Computed values

With rVV10, we obtain for NaCl-type hafnium carbide a bulk modulus of 234 GPa. When it is measured, the bulk modulus is 242 GPa (room-temperature experiment of Brown et al. 1966). Calculations on BiSbSeTe2 (R3m, no. 160) with PET-MAD-S 1.6+D3(BJ) (machine-learned potential) yield a bulk modulus of 32 GPa. Calculations on Ca2HfSnO6 (C2/m, no. 12) with DFT-LDA yield a bulk modulus of 181 GPa. Calculations on AlBNP (P3m1, no. 156) (on the lattice of AlBNAs) with r²SCAN yield a bulk modulus of 128 GPa. With PET-MAD-S 1.6 (machine-learned potential), we obtain for WO3 (P4/nmm) a bulk modulus of 147 GPa. Experiment gives WO3 (P21/c) a bulk modulus of 27 GPa. With SevenNet-0 (machine-learned potential), we obtain for SnGeSi2O8 (P2/m, no. 10) a bulk modulus of 246 GPa. With DFT-LDA, we obtain for hcp magnesium (P63/mmc, no. 194) a bulk modulus of 42 GPa. Experimentally, it has a bulk modulus of 35.5 GPa (hcp, from elastic constants). Calculations on La2GaYO6 (R-3, no. 148) with MACE-MPA-0 (machine-learned potential) yield a bulk modulus of 123 GPa. With GGA-PBEsol, we obtain for MgCdGa4O8 (F-43m, no. 216) a bulk modulus of 174 GPa. Calculations on PbSi9 (I-4, no. 82) with GFN1-xTB (tight binding) yield a bulk modulus of 77 GPa. With r²SCAN, we obtain for rock-salt indium nitride (Fm-3m, no. 225) a bulk modulus of 186 GPa. Measurements on InN (Fm-3m) find a bulk modulus of 170 GPa (rocksalt). With PET-OMat-S (machine-learned potential), we obtain for CoAg (P-6m2, no. 187) a bulk modulus of 125 GPa.